Yb7Ni4InGe12 (P4/m): calculated and measured properties

### Volume
| source | value | notes |
|---|---|---|
| lab | 18.43 Å³/atom | 293 K, diffraction |
| r²SCAN | 18.64 Å³/atom | calculated |